Computed values

Formula & Symmetry & Case & Theory & Remark & Result & observed \\
\hline
PtPdSi2 & Pmc21 & Ge substituting for Si (next to 2 Pd, 4 Pt and 2 Si), 6.25% Ge & BLYP & - & density of states N(E) averaged over approximately E$_{F}$ ± 0.4 eV 0.264 states/eV per atom & - \\
monoclinic ordered Cs$_{0.4}$Li$_{0.6}$I & C2/m & - & PET-OMat-S (machine-learned potential) & - & V/N 40.6 Å^3/atom & - \\
orthorhombic ordered CdS$_{0.125}$Te$_{0.875}$ & Amm2 & neutral point defect S$_{Te}$ (site 2 of 4), 32-atom supercell, referenced to the pure elements & r²SCAN & - & energy of formation -0.12 eV & - \\
hexagonal potassium chromite (KCrO$_{2}$) & P6$_{3}$/mmc & (11-20)-oriented surface, 6.1 Å thick film & r²SCAN & not the ground state & maximum local spin moment 2.576 μB & - \\
GeI2 & P63mc & - & HSE & - & calculated width of the largest electronic gap close to E$_{F}$ 2.590 eV; calculated HOMO-LUMO gap 2.590 eV & GeI2 (P-3m1): band gap 2.59 eV (optical measurement) \\
hexagonal MgIn$_{2}$ & P-62m & (10-10)-oriented surface, 19.4 Å thick film & LDA & doubtful: it includes the strain energy of another functional's geometry & surface formation energy 0.70 J m-2 & - \\
CsGaBiH & P3m1 & (11-20) surface, 11.3 Å film & HSE & - & calculated electronic band gap 1.70 eV & - \\
tetragonal zircon BiVO4 & I41/amd & - & LDA & - & calculated width of the largest electronic gap close to E$_{F}$ 2.567 eV; calculated HOMO-LUMO gap 2.567 eV & - \\
trigonal ordered Hf$_{0.75}$Ti$_{0.25}$As & P3m1 & - & HSE12s & - & density of states N(E) averaged over approximately E$_{F}$ ± 0.4 eV 0.282 states/eV per atom & - \\
YZnAsO & R-3m & (11-20) surface, 3.9 Å film & SOGGA & - & calculated electronic band gap 1.48 eV & bulk YZnAsO (P4/nmm): band gap 1.9 eV (optical) \\
NbW6Al & C2/m & - & AM05 & - & density of states N(E) averaged over approximately E$_{F}$ ± 0.4 eV 0.635 states/eV per atom & - \\
NiRu7 & P-6m2 & - & GGA-PBEsol & - & formation energy from the elements 0.06 eV atom⁻¹ & - \\
monoclinic In$_{5}$Sn$_{6}$ & C2/m & - & MACE-MPA-0 (machine-learned potential) & doubtful: it relaxed to a cell whose proportions differ from the given one's by over 8% & V/N 28.5 Å^3/atom & - \\
In5AlAs3Sb3 & Amm2 & Se substituting for As (next to 6 In), 1 in 12 & GGA-PBEsol & - & unit-cell edge length a 17.42 Å; length of lattice vector b 5.707 Å; length of lattice vector c 5.914 Å; mean dopant-site bond length (CN = 6) 2.931 Å; volume change per atom 0.205 % & - \\
monoclinic ordered Si$_{0.75}$Ge$_{0.25}$C & Cm & - & GFN1-xTB (tight binding) & doubtful: it includes the strain energy of another functional's geometry & alloy formation enthalpy from the P63mc parent compounds SiC and GeC -63.43 meV/atom & - \\
monoclinic BaAg$_{2}$TiF$_{8}$ & P2/m & neutral point defect Va$_{F}$ (1-fold site), simulation box of 36 atoms & r²SCAN & - & M$_{tot}$ per cell 1 μB; maximum local spin moment 0.444 μB & - \\
ordered ZnS0.25Se0.25Te0.5 & R3m, #160 & Sb(Zn) (next to 3 S and 1 Te), 1 in 16 & optPBE-vdW & - & calculated HOMO-LUMO gap 0.000 eV & - \\
tetragonal La$_{4}$AgAl & P4/mmm & (110)-oriented surface, 5.4 Å thick film & HSE & - & workfunction 3.08 eV & - \\
tetragonal gallium monoxide (GaO) & P4$_{1}$2$_{1}$2 & (001)-oriented surface, 9.0 Å thick film & HSEsol & - & calculated electronic band gap 0.00 eV & - \\
monoclinic Y$_{4}$AgSeS$_{2}$ & P2/m & neutral point defect Ag$_{Se}$, simulation box of 32 atoms & HSE & - & density of states N(E) averaged over approximately E$_{F}$ ± 0.4 eV 0.438 states/eV per atom & - \\
Cs2Sb & Pnma & - & PET-MAD-S 1.6+D3(BJ) (machine-learned potential) & - & V/N 47.2 Å^3/atom & volume 46.27 Å³/atom (diffraction) \\
HfPd$_{2}$Au$_{6}$ & - & (100) surface slab, slab thickness of about 12 Å, indexed in the ordered cell, Au atoms nearest the surface replaced with Cu & HSEsol & - & density of states N(E) averaged over approximately E$_{F}$ ± 0.2 eV 0.319 states/eV per atom & - \\
trigonal W$_{2}$SSe$_{2}$Te & P3m1 & neutral point defect Se$_{W}$ (next to 3 S and 3 Se), 24-atom supercell, referenced to the pure elements & LDA & doubtful: it includes the strain energy of another functional's geometry & energy of formation 4.51 eV & - \\
hexagonal ZrRhSn & P-62c & point defect Ag$_{Rh}$ (9-fold site), 1 out of 12 & optB88-vdW & - & density of states N(E) averaged over approximately E$_{F}$ ± 0.4 eV 0.459 states/eV per atom & - \\